Calculated properties

Within r2SCAN meta-GGA, Ba2AgB2O6 in C2/m, monoclinic (remark: may be too low, without LO-TO splitting) is found to have an ω_max of 1358 cm^-1. Within r2SCAN+U, SrCaFeO4 in I4mm (remark: has imaginary modes; may be too low, without LO-TO splitting) is found to have an ω_max of 612 cm^-1. Within r2SCAN+U, CsMo2O13P3 in P2/c, monoclinic is found to have an ω_max of 1256 cm^-1 and a frequency of the highest longitudinal optical (LO) mode at the Γ point of 1256 cm^-1. manganese tin sulfide (Mn2SnS4) in Cmmm, orthorhombic was studied in r2SCAN meta-GGA, where its ω_max equals 332 cm^-1, its frequency of the highest longitudinal optical (LO) mode at the Γ point equals 328 cm^-1, its mean phonon frequency equals 191 cm^-1, its equivalent Debye temperature for the first phonon frequency moment equals 365 K, its largest frequency gap in the phonon band structure equals 0 cm^-1 and its energy of zero-point lattice vibrations equals 35.4 meV atom⁻¹. Within r2SCAN+rVV10, CrTeSe4 in C2/m (remark: may be too low, without LO-TO splitting) is found to have an ω_max of 280 cm^-1. Cu6SnO8 in Fm-3m was studied in r2SCAN meta-GGA, where its ω_max equals 622 cm^-1, its frequency of the highest longitudinal optical (LO) mode at the Γ point equals 622 cm^-1, its mean phonon frequency equals 351 cm^-1, its equivalent Debye temperature for the first phonon frequency moment equals 673 K, its largest frequency gap in the phonon band structure equals 0 cm^-1 and its energy of zero-point lattice vibrations equals 65.3 meV atom⁻¹. Within r2SCAN+U, CeB4O8H2Cl in Cc, monoclinic is found to have an ω_max of 3654 cm^-1, a frequency of the highest longitudinal optical (LO) mode at the Γ point of 3654 cm^-1, a mean phonon frequency of 734 cm^-1, an equivalent Debye temperature for the first phonon frequency moment of 1409 K, a largest frequency gap in the phonon band structure of 2125 cm^-1 and an energy of zero-point lattice vibrations of 136.6 meV atom⁻¹. titanium niobium oxide (TiNbO4) in C2/m, monoclinic was studied in r2SCAN+U, where its ω_max equals 926 cm^-1, its frequency of the highest longitudinal optical (LO) mode at the Γ point equals 926 cm^-1, its mean phonon frequency equals 372 cm^-1, its equivalent Debye temperature for the first phonon frequency moment equals 713 K, its largest frequency gap in the phonon band structure equals 0 cm^-1 and its energy of zero-point lattice vibrations equals 69.2 meV atom⁻¹. lanthanum iron germanide (LaFeGe3) in I4mm, tetragonal was studied in r2SCAN meta-GGA, where its ω_max equals 297 cm^-1, its mean phonon frequency equals 154 cm^-1, its equivalent Debye temperature for the first phonon frequency moment equals 295 K, its largest frequency gap in the phonon band structure equals 38 cm^-1, its energy of zero-point lattice vibrations equals 28.6 meV atom⁻¹ and its isochoric specific heat capacity (298 K) equals 0.287 J g⁻¹ K⁻¹. In experiments on it, the Debye temperature is 298 K (polycrystal, calorimetric, adiabatic heat-pulse calorimetry). cobalt chromium sulfide (CoCrS2) in P-4m2, tetragonal was studied in r2SCAN+rVV10, where its ω_max equals 379 cm^-1, its mean phonon frequency equals 239 cm^-1, its equivalent Debye temperature for the first phonon frequency moment equals 458 K, its largest frequency gap in the phonon band structure equals 40 cm^-1, its energy of zero-point lattice vibrations equals 44.4 meV atom⁻¹ and its isochoric specific heat capacity (298 K) equals 0.503 J g⁻¹ K⁻¹. Within r2SCAN meta-GGA, CaBiB2O6 in R-3, rhombohedral (remark: may be too low, without LO-TO splitting) is found to have an ω_max of 1253 cm^-1. Within r2SCAN meta-GGA, BiGaRuO6 in P42nm (remark: may be too low, without LO-TO splitting) is found to have an ω_max of 734 cm^-1.